Q: What does PET-MAD-S 1.6 (machine-learned potential) give for monoclinic Zn2GeSiN4 (Pc) (+1.2% uniaxial strain along [001])?
A: The energy relative to the unstrained cell is 1.358 meV/atom and the uniaxial stress, positive in tension is 3.438 GPa.

Q: What does r2SCAN meta-GGA give for orthorhombic TaTiSiGe (Pmm2) (on the lattice of ZrTiSiGe)?
A: The density of states within about 0.2 eV of the Fermi level is 0.488 states/eV per atom.

Task: estimate the PBE+D3(BJ)-ATM result for rhombohedral SnZrO3 (R3m) (-1% biaxial strain in the (0001) plane).
Answer: static permittivity 26.6

Task: estimate the rev-vdW-DF2 result for orthorhombic AlB7N8 (Fmm2) (remark: doubtful).
Answer: hole mass (harmonic mean over directions) 1.270 m_e

Task: estimate the SCAN result for cubic lanthanum aluminium oxide (+0.8% uniaxial strain along [111]).
Answer: volume 11.0 Å³/atom
As measured, unstrained LaAlO3 (Pm-3m) has a volume of 11.11 Å³/atom (diffraction).

Q: What does r2SCAN+SOC give for SrCu2O3 (Cmmm)?
A: The density of states within about 0.2 eV of the Fermi level is 0.304 states/eV per atom.

Task: estimate the DFT (PBE) result for gamma-copper monochloride (+1.5% biaxial strain in the (110) plane, other dimensions held).
Answer: lowest optical phonon at the zone centre (negative if imaginary) 112.5 cm⁻¹

Q: What does DFT (PBE) give for monoclinic Co4Ge7Si (C2) (+1.5% uniaxial strain along [100], other dimensions held)?
A: The mean distance to the nearest neighbour is 2.452 Å, the shortest distance from Si to its first shell of neighbours is 2.432 Å and the longest distance from Si to its first shell of neighbours is 2.432 Å.